| Formula | Symmetry | Case | Method | Mean atomic volume [Å³ per atom] | experiment |
|---|---|---|---|---|---|
| AuLaO3 | #167 | - | r2SCAN meta-GGA | 13.9 | AuLaO3 (Pbcm): volume = 15.02 Å³/atom (diffraction) |
| SnSc | #63 | - | LAK | 24.6 | - |
| Hf4CN2 | I-4m2 | - | HSE06 hybrid DFT | 13.6 | - |
| AlCu2Ta | #225 | - | EAM (force field) | 14.3 | - |
| ZnKP | #194 | - | r2SCAN meta-GGA | 24.1 | volume = 24.48 Å³/atom (diffraction) |
| Sn4SSeTe2 | #166 | at 6 GPa | vdW-DF2 | 29.2 | - |
| Pd5Sr | #191 | - | r2SCAN meta-GGA | 18.6 | volume = 18.66 Å³/atom (diffraction) |
| In4GaAlP6 | P3m1 | - | r2SCAN meta-GGA | 23.9 | - |